DFT results

Crystal, Space group, Case, Functional, Result, expt.
1T-niobium diselenide, -, uniaxially strained by -2.4% along [11-20], optB88-vdW, volume 22.3 Å³/atom, unstrained NbSe2 (P-6m2): volume = 22.24 Å³/atom (diffraction)
rhombohedral Al3In4P5As2, R3m, -, r2SCAN, hole mass (harmonic mean over directions) 0.289 m_e, -
rhombohedral Al2Co4OsCr, R-3m, -, r2SCAN, density of states within about 0.2 eV of the Fermi level 0.394 states/eV per atom; spin polarisation near the Fermi level 93.82 %; largest spin moment on one atom 2.186 μB, -
trigonal MoRbTeO6, P-31c, -, r2SCAN, energy of formation -1.73 eV/atom, -